DFT results

1. RuSbTe (No. 14), fixed RuAsTe cell: DFT-HSE06 calculated band gap 1.58 eV; vs experimental value: unstrained RuSbTe (P21/c): band gap = 0.5 eV (thermal gap, from data above 500 K, resistivity vs temperature)
2. Hf2S3Se (Pm), -1.5% biaxial strain in the (100) plane: r²SCAN+D3(BJ) minimum optical phonon frequency ω_min at the Γ point (imaginary modes negative) 60.99 1/cm
3. 2H-SnS2 (P-3m1), +3.6% shear strain between [0001] and [11-20]: DD-r²SCANH calculated smallest direct gap 2.981 eV; vs experimental value: unstrained SnS2 (P-3m1): smallest direct gap = 2.88 eV (optical measurement)
4. SrCa2LaRu (No. 123): DFT-r2SCAN average volume per atom 36.2 Å³ per atom
5. Ti3Cu (Immm): PET-OMat-S (machine-learned potential) modulus of rigidity (Hill average) 25.55 GPa, isotropic Young's modulus in the Voigt–Reuss–Hill (VRH) scheme 70.94 GPa, ν_H 0.388, longitudinal wave speed c_L in a polycrystal 5.068 km/s, shear sound speed (polycrystalline) 2.166 km/s, Debye temperature (elastic) 290.5 K
6. Ti3RuCN (No. 44): DFT (LDA) (remark: doubtful: it includes the strain energy of another functional's geometry) ΔE_f -0.88 eV atom⁻¹
7. SrCaBi2O6 (No. 146), -0.75% biaxial strain parallel to (10-10): DFT-r2SCAN minimum optical phonon frequency ω_min at the Γ point (imaginary modes negative) 87.57 1/cm, mean clamped-ion dielectric constant 4.580, directionally averaged long-wavelength refractive index 2.140
8. SrGeSSe (No. 123): WC ΔE_f -1.07 eV atom⁻¹
9. Rh2CuAl3 (No. 156): DFT-r2SCAN average volume per atom 14.0 Å³ per atom
10. CsICl2 (No. 166): DFT-PBEsol static dielectric constant κ 9.0
11. Al5P2As3 (I-4m2), +2% biaxial strain in the (110) plane, other dimensions held: DFT (LDA) energy difference ΔE with respect to the unstrained lattice 9.220 meV atom⁻¹, half-trace of the in-plane stress tensor (compression negative) 3.319 GPa
12. BiAsTa2O8 (P-1): rVV10 (remark: doubtful: it includes the strain energy of another functional's geometry) ΔE_f -2.37 eV atom⁻¹
13. In3AlAs4 (R3m): DFT-HSE06 calculated band gap 0.78 eV
14. Fe2O3 (R-3c): LAK (remark: doubtful: the result may owe much to the strain of another method's geometry) DOS near E_F (about ±0.2 eV) 0.429 states/eV per atom, spin polarisation near the Fermi level -1.13 %, largest on-site spin moment 4.147 μ_B; vs experimental value: ordered moment = 4.9 μB (hematite, for Fe, bulk)
15. CaVO2H (No. 123): DFT-HSE06 (remark: not the ground state; doubtful) ΔE_f -1.98 eV atom⁻¹
16. fluorite-type LaH2, +3% biaxial strain parallel to (110): PET-OMat-S (machine-learned potential) energy difference ΔE with respect to the unstrained lattice 10.35 meV atom⁻¹, half-trace of the in-plane stress tensor (compression negative) 3.511 GPa
17. Sr2BeAs2 (No. 36): PET-MAD-S 1.6 (machine-learned potential) ΔE_f -1.08 eV atom⁻¹
18. KSe (P63/mmc): DFT-r2SCAN ΔE_f -1.11 eV atom⁻¹
19. HfPd2Mg (No. 194): DFT-r2SCAN D_calc 9.809 g/cm³, mean nearest-neighbour (NN) spacing 2.691 Å, lattice parameter a 4.361 Å, c-axis length 8.544 Å, average of the 6 shortest interatomic distances from the Mg site 2.633 Å
20. Sc2SiGeSe6 (No. 146): rVV10 calculated band gap 1.08 eV
21. In2Si2O7 (No. 12), +2% strain along the [001] axis, no transverse cell relaxation: PET-MAD-S 1.6 (machine-learned potential) energy difference ΔE with respect to the unstrained lattice 3.404 meV atom⁻¹, σ (uniaxial, tension positive) 4.513 GPa
22. Rb4HCl3 (No. 65), under 6 GPa: DFT-PBEsol mean clamped-ion dielectric constant 2.772, directionally averaged long-wavelength refractive index 1.665
23. La2CaAl (No. 99): DFT-r2SCAN c-axis resistivity–mean free path product 54.56 10⁻¹⁶ Ω m²
24. SrAcInO4 (I4mm): DFT-PBEsol minimum optical phonon frequency ω_min at the Γ point (imaginary modes negative) -55.18 1/cm, mean clamped-ion dielectric constant 4.455, directionally averaged long-wavelength refractive index 2.111, birefringence (n_e − n_o) 0.039
25. CsBi2F7 (Cmmm): DFT-PBEsol m_e* 0.58 mₑ
26. Li3PSe4 (P-43m): DFT (LDA) static dielectric constant κ 4.4
27. NaSbSe3 (No. 12): DFT-HSE06 D_calc 4.106 g/cm³, mean nearest-neighbour (NN) spacing 2.571 Å, lattice parameter a 12.54 Å, lattice parameter b 8.054 Å, c-axis length 7.235 Å, β (conventional cell) 122.3 degrees
28. Cs2CuAuBr6 (No. 139): DFT-PBEsol B_0 16 GPa
29. SrZn2P2 (No. 164): r²SCAN+D3(BJ) calculated band gap 1.09 eV; vs experimental value: optical gap = 1.7 eV (an indirect gap, at an unstated temperature, from a diffuse-reflectance Tauc plot, on a powder)
30. Cd2Zn4S3Se3 (No. 156): mBJ m_e* 0.23 mₑ
31. rock-salt ZnO (Fm-3m), -1.5% uniaxial strain along [111], other dimensions held: DFT-PBEsol (remark: without LO-TO splitting) highest Γ-point phonon frequency 253 1/cm; vs experimental value: ZnO (P63mc): highest zone-centre phonon = 552 cm⁻¹ (the silent B1 mode, at 10 K, by inelastic neutron scattering, on a single crystal)
32. zinc-blende InP (F-43m), +1% biaxial strain in the (110) plane: DFT-PBEsol calculated smallest direct gap 0.423 eV; vs experimental value: unstrained InP (sphalerite, F-43m): band gap = 1.3 eV